ordered In0.5Al0.5P [#115], +0.8% biaxial strain in the (100) plane; B3PW91; calculated E_gap: 2.72 eV; vs expt.: In0.5Al0.5P (alloy, F-43m): smallest direct gap = 2.69 eV (film, 5 K)
zinc-blende InP [F-43m], +2% biaxial strain in the (110) plane, other dimensions held; PBE0@PBE; calculated E_gap: 1.63 eV; vs expt.: unstrained InP (F-43m): band gap = 1.34 eV (298 K)
Sc2GaN3 [#164], on the lattice of Sc2InN3; DFT-HSE06; calculated E_gap: 1.97 eV
w-boron nitride [#186]; rVV10; calculated E_gap: 5.40 eV; vs expt.: BN (hexagonal, P63/mmc): band gap = 5.9 eV (direct)
wurtzite silver monoiodide; PBE0; calculated E_gap: 2.72 eV; vs expt.: band gap = 2.8 eV (wurtzite, 300 K)
YScGaN3 [P3m1]; DFT (LDA); calculated E_gap: 0.68 eV
antiperovskite Ca3NTl; HSE03; calculated E_gap: 0.00 eV
In2BAs2Sb [#119]; r2SCAN+rVV10; calculated E_gap: 0.00 eV
RuNbCN [#160]; DFT-PBE (remark: doubtful: the gap is so narrow that the bands may be crossed or inverted); calculated E_gap: 0.06 eV
BaS [Fm-3m], on the lattice of SrS; GW (G₀W₀@PBE); calculated E_gap: 2.77 eV; vs expt.: unstrained BaS (rock salt, Fm-3m): band gap = 3.8 eV
InGaAlP3 [#156]; GW (G₀W₀@PBE); calculated E_gap: 1.85 eV
half-Heusler titanium cobalt antimonide [#216], -1.2% biaxial strain in the (001) plane; DFT-PBEsol; calculated E_gap: 1.07 eV
cubic boron monophosphide; GW (G₀W₀@PBEsol); calculated E_gap: 1.89 eV; vs expt.: band gap = 2.0 eV (298 K)
HfWC [#156]; DFT-r2SCAN; calculated E_gap: 0.00 eV
In3AlP4 [P3m1]; DFT (LDA); calculated E_gap: 1.06 eV; vs expt.: In3AlP4 (alloy, P63mc): band gap = 2.05 eV (nanostructure, 300 K, cathodoluminescence)
Cd2MgS3 [#44]; HSE06@PBE; calculated E_gap: 2.73 eV